{"compound": "HfMo₂N₃", "space_group": "P3̄m1", "method": "SevenNet-l3i5 (machine-learned potential)", "Debye temperature Θ_D from the average sound velocity [K]": 461.1}
{"compound": "cubic cadmium zirconate", "method": "r2SCAN", "mean atomic volume [A^3/atom]": 14}
{"compound": "ordered Hf₀.₇₅Ti₀.₂₅W₂", "space_group": "R3m", "system": "-1.6% uniaxial strain along [0001]", "method": "PBE", "average transverse strain [%]": 0.492}
{"compound": "sulfur", "space_group": "P3₁21", "system": "+1.5% biaxial strain in the (0001) plane", "method": "revPBE+D3", "mean atomic volume [A^3/atom]": 26, "lab value": "unstrained S (Fddd): volume = 25.32 Å³/atom (diffraction)"}
{"compound": "Cu₂AsBr", "space_group": "P3m1", "method": "PBEsol", "heat of formation [eV per atom]": 0.0}
{"compound": "In₂Ga₃AlAs₆", "space_group": "Cm", "system": "+1.5% biaxial strain in the (001) plane, other dimensions held", "method": "HSE06", "computed band-gap energy [eV]": 0.8}
{"compound": "CuAu-type MgIn", "method": "WC", "mean atomic volume [A^3/atom]": 23, "lab value": "volume = 23.03 Å³/atom (diffraction)"}
{"compound": "SrZnOsO₄", "space_group": "I4mm", "method": "PBE", "mean density of states in a window of roughly ±0.2 eV centred on E_F [states/eV per atom]": 0.426}
{"compound": "rock-salt silver chloride", "space_group": "Fm3̄m", "system": "+3% biaxial strain in the (110) plane", "method": "vdW-DF", "computed minimum direct energy gap [eV]": 2.904, "lab value": "unstrained AgCl (Fm-3m): smallest direct gap = 5.15 eV"}
{"compound": "Au₃InSn", "space_group": "P2/m", "system": "on the lattice of Au3InBi", "method": "PBEsol", "remark": "doubtful: the k-mesh, or the interpolation on it, may be too coarse", "mean density of states in a window of roughly ±0.2 eV centred on E_F [states/eV per atom]": 0.305}
{"compound": "BaPbPI", "space_group": "Pmm2", "system": "on the lattice of BaPbAsI", "method": "PBE", "remark": "doubtful: the gap is so narrow that the bands may be crossed or inverted", "computed minimum direct energy gap [eV]": 0.777}
{"compound": "CuAu-ordered Ga₀.₅Al₀.₅N", "method": "PBE", "heat of formation [eV per atom]": -0.9}
{"compound": "Co₂CdZnO₄", "space_group": "Cm", "method": "PBE", "remark": "not the ground state", "mean atomic volume [A^3/atom]": 13}
{"compound": "MgGa₂N₂", "space_group": "R3̄m", "method": "MACE-MPA-0 (machine-learned potential)", "elastic stiffness c44 [GPa]": 20.42, "polycrystalline Poisson's ratio ν (Hill average)": 0.273, "longitudinal sound velocity v_l (polycrystalline) [km s⁻¹]": 5.206, "v_t (polycrystal) [km s⁻¹]": 2.907, "Debye temperature Θ_D from the average sound velocity [K]": 421.9}
{"compound": "HfZrTi₂O₈", "space_group": "C222", "system": "+1.2% uniaxial strain along [001]", "method": "PBEsol", "mean atomic volume [A^3/atom]": 13}
{"compound": "CuPt-ordered InGaAs2", "space_group": "R3m", "system": "+1% biaxial strain in the (0001) plane", "method": "HSE06", "computed minimum direct energy gap [eV]": 0.202, "lab value": "Ga0.5In0.5As (alloy, F-43m): band gap = 0.72 eV (polycrystal, 300 K, direct, n = 5e16 to 2.5e18 cm-3, photoconductivity)"}
{"compound": "B32 LiCd", "method": "LDA", "mean density of states in a window of roughly ±0.2 eV centred on E_F [states/eV per atom]": 0.312, "average Fermi velocity [10⁵ m/s]": 10.64}
{"compound": "Li2CdSnSi2", "space_group": "R3m", "method": "PBE", "mean atomic volume [A^3/atom]": 21}
{"compound": "Fe₃Co₂Ni", "space_group": "P4/mmm", "system": "+3% uniaxial strain along [001]", "method": "r2SCAN", "magnetic moment per atom [μ_B/atom]": 2.2}
{"compound": "La2WMoN6", "space_group": "Pmm2", "method": "PBE", "mean atomic volume [A^3/atom]": 14}
{"compound": "Ga₃B₃N₅As", "space_group": "Cm", "method": "MACE-MPA-0 (machine-learned potential)", "K_0 [GPa]": 90}
{"compound": "ordered Ni₂Ge₀.₅Si₀.₅", "space_group": "Pmmn", "method": "PBE", "lattice parameter a [angstrom]": 3.967, "lattice parameter b [angstrom]": 5.043, "length of lattice vector c [angstrom]": 6.893, "density [g/cm^3]": 8.079, "average nearest-neighbour interatomic distance [angstrom]": 2.358, "smallest first-neighbour distance of nickel [angstrom]": 2.265}
{"compound": "potassium lutetium sulfide", "space_group": "R3̄m", "system": "at 1 GPa", "method": "r2SCAN", "mean atomic volume [A^3/atom]": 24, "lab value": "KLuS2 (R-3m) at ambient pressure: volume = 24.61 Å³/atom (301 K, diffraction)"}
{"compound": "Pb₃Zr₂SnO₉", "space_group": "Pm", "method": "rSCAN", "mean atomic volume [A^3/atom]": 14}